First-principles data

FePt4 (space group I4/m)
functional: GGA-PBEsol
resistivity at room temperature with current parallel to a: 34 uOhm cm
electrical resistivity along the c axis at room temperature: 36 uOhm cm
experiment: FePt4 (alloy, Fm-3m): resistivity 107 μΩ cm (295 K, dc four-probe)

GaMg2 (space group P-62c)
functional: r²SCAN
resistivity at room temperature with current parallel to a: 34 uOhm cm
electrical resistivity along the c axis at room temperature: 27 uOhm cm

Al9HfSc2 (space group P4/mmm)
functional: PBEsol + spin-orbit coupling
resistivity at room temperature with current parallel to a: 9.5 uOhm cm
electrical resistivity along the c axis at room temperature: 9.8 uOhm cm

Ga2Mn (space group P4/mmm)
functional: GGA-PBEsol
resistivity at room temperature with current parallel to a: 25 uOhm cm
electrical resistivity along the c axis at room temperature: 34 uOhm cm

Sr2Pd6As3 (space group P-62m)
functional: r²SCAN
resistivity at room temperature with current parallel to a: 31 uOhm cm
electrical resistivity along the c axis at room temperature: 22 uOhm cm

C2Hf3N (space group Immm)
functional: PBEsol + spin-orbit coupling
resistivity at room temperature with current parallel to a: 11 uOhm cm
resistivity ρ_b at room temperature: 10 uOhm cm
electrical resistivity along the c axis at room temperature: 12 uOhm cm

EuCuSb (space group P63/mmc)
functional: GGA-PBEsol
resistivity at room temperature with current parallel to a: 26 uOhm cm
electrical resistivity along the c axis at room temperature: 97 uOhm cm

TiAsTe (space group Immm)
functional: r²SCAN
resistivity at room temperature with current parallel to a: 33 uOhm cm
resistivity ρ_b at room temperature: 80 uOhm cm
electrical resistivity along the c axis at room temperature: 63 uOhm cm

Fe7Al2 (space group P-3m1)
functional: GGA-PBEsol
resistivity at room temperature with current parallel to a: 29 uOhm cm
electrical resistivity along the c axis at room temperature: 21 uOhm cm

YNi2Ge2 (space group I4/mmm)
functional: r²SCAN
resistivity at room temperature with current parallel to a: 29 uOhm cm
electrical resistivity along the c axis at room temperature: 15 uOhm cm

CuMg3RhY3Zn (space group P-6)
functional: r²SCAN
resistivity at room temperature with current parallel to a: 67 uOhm cm
electrical resistivity along the c axis at room temperature: 28 uOhm cm

CuIr2La2 (space group Immm)
functional: PBEsol + spin-orbit coupling
resistivity at room temperature with current parallel to a: 38 uOhm cm
resistivity ρ_b at room temperature: 85 uOhm cm
electrical resistivity along the c axis at room temperature: 42 uOhm cm